{"formula": "weberite-type Ca2Sb2O7", "xc": "HSE06", "remark": "without LO-TO splitting", "highest-frequency Γ mode without LO–TO splitting [cm-1]": 857}
{"formula": "Cu2ZnSnSe2S2", "sg": "Fmm2", "case": "(100) surface", "xc": "r2SCAN", "γ_surf [J/m²]": 0.44}
{"formula": "Sr4CaO5 (strontium calcium oxide)", "sg": "R-3m", "xc": "the study of doping limits (r2SCAN, against HSE06's band edges)", "p-type doping limit above the VBM [eV]": 0.23, "n-type dopability limit below the conduction-band minimum (CBM) [eV]": -0.25}
{"formula": "Cd8Te7S", "sg": "F-43m", "xc": "HSE06", "calculated energy gap [eV]": 1.26}
{"formula": "Y2O2(O2)", "sg": "C2/m", "case": "(11-1) slab", "xc": "the study of adsorption in HSE06+D4 (starting from r2SCAN's structures)", "F* adsorption energy ΔE_ads (hybrid DFT, HSE06+D4) [eV]": 0.79}
{"formula": "ε-NiIn", "sg": "P6/mmm", "case": "(20-21) surface, no spin", "xc": "r2SCAN", "vacuum work function [eV]": 4.35}
{"formula": "Na2NbI6 (sodium niobium iodide)", "sg": "R-3", "xc": "r2SCAN+rVV10", "barrier height for layer gliding [meV/Å²]": 1.89}
{"formula": "Be15NiO16 (beryllium nickel oxide)", "sg": "P1", "xc": "r2SCAN", "remark": "the magnetic order is undecided", "maximum magnetic moment on an individual atom [μ_B]": 1.56, "μ0M [T]": 0.10, "energy gain of the FM state over the most stable alternative spin configuration [meV per magnetic atom]": 0.0}
{"formula": "MgInBr3 (magnesium indium bromide)", "sg": "Pnma", "xc": "DD-RSH-CAM with spin-orbit coupling", "calculated energy gap [eV]": 3.03}
{"formula": "Y3GaO6 (yttrium gallium oxide)", "sg": "Cmc21", "xc": "r2SCAN", "fully quasi-harmonic mean linear thermal expansivity at T = 300 K computed with r2SCAN [ppm/K]": 8.9, "percentage of the positive CTE contribution offset by negative-Grüneisen modes at 300 K (r2SCAN) [%]": 0.00, "experiment": "linear thermal expansion coefficient = 10.7 10⁻⁶/K (polycrystal, 69.98% dense, 295 to 1273 K, dilatometry)"}
{"formula": "monoclinic Gd2MoO6", "xc": "r2SCAN+U, Reuss's bound at 300 K", "r2SCAN+U Reuss bulk modulus BR at 300 K [GPa]": 112.0}
{"formula": "Zr-Ni-Al compound ZrNiAl", "sg": "P-62m", "case": "(10-11) slab", "xc": "r2SCAN", "E_ads of CO (r2SCAN) [eV]": -3.15}
{"formula": "NiSi3 (nickel silicide)", "sg": "P21/m", "xc": "r2SCAN", "atomic volume [A^3/atom]": 14.0}
{"formula": "SmCo9Si4 (samarium cobalt silicide)", "sg": "I4/mcm", "case": "(110) slab", "xc": "the study of adsorption in BEEF-vdW (on RPBE's structures)", "BEEF-vdW ensemble uncertainty in the H adsorption energy [eV]": 0.08, "BEEF-vdW ensemble uncertainty in the S adsorption energy [eV]": 0.16, "spread of the difference between the H* and S* binding energies across the BEEF-vdW ensemble [eV]": 0.16}
{"formula": "ZrSnTe (zirconium tin telluride)", "sg": "P4/nmm", "xc": "r2SCAN+rVV10", "G-modulus [GPa]": 60, "elastic modulus (E) [GPa]": 148}
{"formula": "BaLaO (barium lanthanum oxide)", "sg": "P4/nmm", "case": "(001) slab", "xc": "r2SCAN+rVV10", "γ_surf [J/m²]": 0.46}
{"formula": "MgZnB2O5", "sg": "P-1", "xc": "HSE06", "E_f [eV/atom]": -2.40}
{"formula": "SrS3 (strontium sulfide)", "sg": "Aea2", "xc": "HSE06", "calculated smallest direct gap [eV]": 2.07, "calculated band-gap energy (incl. SOC) [eV]": 2.07}
{"formula": "MgHgTe2 (magnesium mercury telluride)", "sg": "I-42d", "case": "(001) slab", "xc": "r2SCAN", "γ_surf [J/m²]": 0.31}
{"formula": "Ta3O6N", "sg": "Cm", "xc": "HSE06", "calculated smallest direct gap [eV]": 3.73}
{"formula": "YSc3O6 (yttrium scandium oxide)", "sg": "Ia-3", "case": "cobalt interstitial", "xc": "r2SCAN", "single-atom cobalt binding energy in the host [eV]": -3.75, "change in cell volume induced by one extra cobalt atom [Å3]": 7.7, "net cell magnetic moment change ΔM for one added Co atom [μ_B]": 1.99}
{"formula": "PbSnTe2 (lead tin telluride)", "sg": "P4/mmm", "xc": "r2SCAN", "volumetric mass density [g/cm^3]": 7.16, "decomposition energy ΔEd (compound minus competing phases) [meV atom⁻¹]": 9, "atomisation energy per atom [eV/atom]": 3.03}
{"formula": "Bi5Fe2O12 (bismuth iron oxide)", "sg": "C2/m", "xc": "r2SCAN", "volumetric mass density [g/cm^3]": 8.61, "decomposition energy ΔEd (compound minus competing phases) [meV atom⁻¹]": 41, "atomisation energy per atom [eV/atom]": 4.13}
{"formula": "Ca7Ge3O2", "sg": "Cmmm", "case": "(010) surface", "xc": "RPBE", "remark": "on (010), N next to Ca and Ge, H to Ge", "RPBE energy of NH3 fragments coadsorbed on neighboring sites [eV]": -0.35}